L12 Cu3Au (Pm-3m): calculated and measured properties

Bulk modulus
- calculated, SCAN: 165 GPa
- calculated, DFT (LDA): 191 GPa
- calculated, PBE0: 137 GPa
- calculated, DFT (PBE): 140.8 GPa
- calculated, DFT (r2SCAN): 161 GPa
- calculated, r²SCAN+D4: 168 GPa
- calculated, r²SCANh: 156 GPa
- calculated, vdW-DF2: 96.6 GPa
- calculated, OFR2: 164 GPa
- calculated, revPBE: 129 GPa
- calculated, MS2: 170 GPa
- calculated, SevenNet-0 (machine-learned potential): 141.4 GPa
- calculated, hybrid DFT (HSE06): 135 GPa
- calculated, DFT (PBEsol): 170.5 GPa
- measured: 152 GPa

C44
- calculated, revPBE: 61.1 GPa
- calculated, vdW-DF3-opt2: 68.2 GPa
- calculated, vdW-DF-cx: 76.9 GPa
- calculated, DFT (LDA): 87 GPa
- calculated, optB86b-vdW: 69.9 GPa
- calculated, LAK: 64.1 GPa
- calculated, PET-OMat-S (machine-learned potential): 60.42 GPa
- calculated, DFT (PBEsol): 80.13 GPa
- calculated, PW91: 74.5 GPa
- calculated, SevenNet-l3i5 (machine-learned potential): 54.58 GPa
- calculated, OFR2: 76 GPa
- calculated, PET-MAD-S 1.6 (machine-learned potential): 69.01 GPa
- calculated, WC: 82.02 GPa
- calculated, hybrid DFT (HSE06): 66.9 GPa
- measured: 66.3 GPa (fcc, single crystal, ordered)
- measured: 68 GPa (L1_2, single crystal, 298 K)

Lattice constant a
- calculated, hybrid DFT (HSE06): 3.771 Å
- calculated, LAK: 3.818 Å
- calculated, DFT (r2SCAN): 3.735 Å
- calculated, DFT (PBE): 3.782 Å
- calculated, HSEsol: 3.723 Å
- calculated, vdW-DF2: 3.923 Å
- calculated, revTPSS: 3.709 Å
- calculated, rVV10: 3.809 Å
- calculated, DFT (PBEsol): 3.714 Å
- calculated, revPBE: 3.81 Å
- calculated, optB86b-vdW: 3.751 Å
- calculated, DFT (LDA): 3.671 Å
- calculated, PBE0: 3.77 Å
- calculated, r²SCAN+rVV10: 3.717 Å
- measured: 3.74 Å (ordered cubic)
- measured: 3.76 Å (Cu3Au type (L1_2))
- measured: 3.749 Å (AuCu3 I type (L1_2))
- measured: 3.743 Å (quoted from Okamoto et al.)

C11
- calculated, DFT (PBEsol): 214.7 GPa
- calculated, SevenNet-l3i5 (machine-learned potential): 174 GPa
- calculated, vdW-DF2: 115 GPa
- calculated, revPBE: 162 GPa
- calculated, DFT (LDA): 227.1 GPa
- calculated, hybrid DFT (HSE06): 164 GPa
- calculated, DFT (PBE): 177.5 GPa
- calculated, optB86b-vdW: 191 GPa
- calculated, DFT (r2SCAN): 201.2 GPa
- calculated, r²SCANh: 190 GPa
- calculated, HSE06+D3: 205 GPa
- calculated, PW91: 184.5 GPa
- calculated, r²SCAN+rVV10: 213 GPa
- calculated, AM05: 214 GPa
- measured: 190.7 GPa (single crystal)
- measured: 187 GPa (L1_2, single crystal, 298 K)